Calculated properties

1. STe₂Zr₃ in R32, +0.8% equibiaxial strain in (0001): BLYP (remark: without LO-TO splitting) highest-frequency Γ mode without LO–TO splitting 224 cm^-1
2. CaGe₄LaPd₄ in C2/m: PET-OMat-S (machine-learned potential) (remark: without LO-TO splitting) highest-frequency Γ mode without LO–TO splitting 210 cm^-1
3. magnesium metagermanate in P4mm: MACE-MPA-0+D3(BJ) (machine-learned potential) (remark: without LO-TO splitting) highest-frequency Γ mode without LO–TO splitting 729 cm^-1; vs observed: MgGeO3 (R-3): highest zone-centre phonon 719 cm⁻¹ (powder, 293 K, Raman spectroscopy)
4. alpha-GeSe in Pnma: DFT (LDA) (remark: without LO-TO splitting) highest-frequency Γ mode without LO–TO splitting 217 cm^-1; vs observed: GeSe (gamma, hexagonal layered, P63mc): highest zone-centre phonon 269 cm⁻¹ (Raman spectroscopy)